Simulation summary

Compound	Space group	System	measured	Theory	Remark	Result
CdCl2-type CoCl2	-	-	volume = 21.09 Å³/atom (diffraction)	r2SCAN+U+rVV10	-	mean atomic volume 20.9 Å³/atom
natisite-type Li2TiGeO5	-	on the r2SCAN structure	-	r2SCAN with independent particles and G0W0's gap, at long wavelengths	-	index of refraction 1.78; birefringence 0.0742
skutterudite CoAs3	-	-	-	vdW-DF-cx	without LO-TO splitting	highest-frequency Γ mode without LO–TO splitting 322 cm^-1
barium vanadium oxide BaV6O11	P63/mmc, hexagonal	-	-	r2SCAN	-	B0 202 GPa
Cr2GeC MAX phase	-	-	-	B3LYP	in its own antiferromagnetic order	net magnetization 0.00 Bohr magnetons per atom
HoPt3 intermetallic	Pm-3m, cubic	-	volume = 16.71 Å³/atom (diffraction)	B3LYP	-	mean atomic volume 17.8 Å³/atom
VOCl	Pmmn, orthorhombic	-	volume = 16.44 Å³/atom (diffraction)	BEEF-vdW	-	mean atomic volume 17.6 Å³/atom
marcasite-type OsSb2	-	on the r2SCAN structure	band gap = 0.2 eV	r2SCAN0	-	calculated electronic band gap 1.60 eV
cesium manganese bromide CsMnBr3	P63/mmc, hexagonal	-	volume = 32.76 Å³/atom (diffraction)	r2SCAN+U+rVV10	-	mean atomic volume 31.9 Å³/atom
iron molybdenum oxide Fe2Mo3O8	P63mc, hexagonal	-	a = 5.775, c = 10.064 Å (hexagonal polar, 1.7 K, neutron powder diffraction)	r2SCANh	-	cell length a 5.749 Å; unit cell dimension c 10.041 Å
LiCaAlF6 (LiCAF)	-	-	a = 4.996, c = 9.636 Å (diffraction)	rVV10	-	cell length a 5.037 Å; unit cell dimension c 9.660 Å
B1 LiBr	-	on the r2SCAN structure	refractive index = 1.784 (at 589.3 nm)	PBEsol	on the structure from r²SCAN, of the electrons alone, at long wavelengths	index of refraction 1.87; birefringence 0.000
bcc Ba	-	-	C44 = 10 GPa (bcc)	LAK	-	second-order elastic constant C33 13.0 GPa; second-order elastic constant C44 8.6 GPa; second-order elastic constant C66 8.6 GPa
rock-salt LaSb	-	-	a = 6.475 Å (diffraction)	revPBE+D3	-	cell length a 6.439 Å
BIBO (BiB3O6)	-	-	electronic permittivity = 2.9 (monoclinic, single crystal, along b, 300 K, polarized IR reflectivity)	revPBE+D3	-	optical dielectric constant 3.60
K3B6O10Br	R3m, rhombohedral	-	volume = 13.12 Å³/atom (296 K, diffraction)	LAK	-	mean atomic volume 13.0 Å³/atom